Simulation summary

In₃AsSSe₂(100) surface [Pmn2₁], 6.2 Å slab by BEEF-vdW → calculated band gap 1.1 eV
Cd₄Mg₂Se₃S₂Te [Cm] by HSE06 hybrid DFT → energy of formation -0.9 eV per atom
MgSn4ZnO6, neutral Zn-on-Sn antisite (site 2 of 4) in a sheet, 36-atom cell by HSE06 hybrid DFT → height between the outermost atoms 2.665 Å, mean outward shift of the defect site's first shell of neighbours 0.190 Å, largest shift of a host atom 0.299 Å
CoIr₂Mo [I4/mmm] by SevenNet-0 (machine-learned potential) → lowest optical phonon at the zone centre (negative if imaginary) 105.9 cm⁻¹
PdCs₂Sb₂(010) surface [Cmcm], 7.5 Å slab by HLE17 → ionization potential 2.9 eV
In₄PAsSb₂ [P3m1] by MACE-MPA-0 (machine-learned potential) → lowest optical phonon at the zone centre (negative if imaginary) 30.73 cm⁻¹
Ni₅Pd(101̄0) surface [P6̄2m], 3.8 Å slab by HSE06 hybrid DFT → density of states within about 0.2 eV of the Fermi level 0.254 states/eV per atom, spin polarisation near the Fermi level -9.13 %, largest spin moment on one atom 1.062 μB
RhFeBaAs₂(100) surface [I4̄m2], 4.0 Å slab by r2SCAN meta-GGA → net moment 0.5 μB per atom
delta-Ni₂Al₃(112̄0) surface, 8.0 Å slab by HSE06 hybrid DFT (remark: doubtful: it includes the strain energy of another functional's geometry) → surface energy 1.9 J/m²
V4InAlC2 [P-6m2], neutral C vacancy, 32-atom cell, from the pure elements by DFT (PBEsol) → defect formation energy 2.8 eV
CuSiO3 [Pmma] by sX-LDA (remark: not the ground state; doubtful) → calculated widest gap near the Fermi level 5.356 eV [lab value: CuSiO3 (dehydrated dioptase, R-3): band gap = 3.52 eV (powder, 300 K, UV-VIS reflectance)]
Cr3GaTiSe8 [R3m] by r2SCAN meta-GGA → largest spin moment on one atom 2.986 μB
In₃RhIr₂Mg₃ [P6̄2m] by r2SCAN meta-GGA → density of states within about 0.2 eV of the Fermi level 0.367 states/eV per atom
GaAl₂Hf [F222] by AM05 (remark: doubtful) → extinction coefficient at 589 nm 2.347
Rh₂RuZr₃(101̄0) surface [P3̄m1], 4.0 Å slab by DFT-LDA → work function 3.8 eV
ordered In₀.₇₅Al₀.₂₅As [Fmm2] by HSE06 hybrid DFT → calculated band gap 0.9 eV
GaNiIrMg [F4̄3m] by r2SCAN meta-GGA → lattice constant a 5.988 Å
SnHfZn₂O₆ [P2₁/c] by MACE-MPA-0 (machine-learned potential) → bulk modulus 177 GPa
Ag8Al3Ga3 [Pm] by BLYP (remark: doubtful: it includes the strain energy of another functional's geometry) → energy of formation 0.1 eV per atom
Fe₄YGe₂ [P4₂/mnm] by r2SCAN meta-GGA → density of states within about 0.4 eV of the Fermi level 0.667 states/eV per atom, spin polarisation near the Fermi level -22.02 %, largest spin moment on one atom 2.397 μB [lab value: Fe4YGe2 (Pnnm): ordered moment = 0.63 μB (polycrystal, for Fe, 1.5 K, neutron powder diffraction)]
CaY2Pd [P4/mmm], neutral Pd vacancy, 32-atom cell, from the pure elements by DFT (PBEsol) → defect formation energy 2.2 eV
B₅PAs₃Sb [R3m], neutral B-site vacancy (VB) (next to 1 As and 3 Sb), vs. pure elements, 40 atoms/cell by PET-OMat-S (machine-learned potential) → defect formation energy -0.1 eV
InMg₆Ba₂(100) surface [C2/m], 10.6 Å slab by r2SCAN meta-GGA (remark: doubtful) → density of states within about 0.2 eV of the Fermi level 0.701 states/eV per atom
CuSrBaSi₂O₇ [P2₁] by DFT (PBEsol) → net moment 0.1 μB per atom
La6Ag5Al [Cmmm] by DFT (PBEsol) → density of states within about 0.4 eV of the Fermi level 1.020 states/eV per atom, shear modulus (Hill average) 12.99 GPa, Young's modulus (Hill average) 36.19 GPa, Poisson's ratio (Hill average) 0.393, longitudinal speed of sound in a polycrystal 3.172 km/s, transverse speed of sound in a polycrystal 1.332 km/s
Nb2Mo2O11 [R-3m] by HSE12 → calculated smallest direct gap 4.062 eV
AlTi [P3m1], neutral Al interstitial (Alᵢ), Al-rich case, periodic cell with 40 atoms by MS-B86bl (remark: doubtful: it includes the strain energy of another functional's geometry) → defect formation energy 3.0 eV
Bi₂LiK₂Cs₃ [R3̄m] by mBEEF → energy of formation -0.4 eV per atom
Sn₃Y₅ [P6₃/mcm], Sr incorporated on the Y sublattice (SrY) (15-fold site), substituted fraction x = 1/20 by r2SCAN meta-GGA → lattice constant a 8.977 Å, lattice constant c 6.645 Å, mean distance from the doped site to its 15 nearest neighbours 3.734 Å, change in volume per atom 1.306 %
FeRbCsH₄ [I4̄m2] by r²SCAN+rVV10 (remark: doubtful: it includes the strain energy of another functional's geometry) → energy of mixing from Cs2FeH4 and Rb2FeH4 in the I4/mmm structure 12.30 meV/atom
BiSn₅Mg₆(001) surface [Immm], 7.2 Å slab by HSE06 hybrid DFT → calculated band gap 0.0 eV
WTiO4 [Pmc21], (110) surface, 7.2 Å film by DFT-LDA → ionization potential 4.9 eV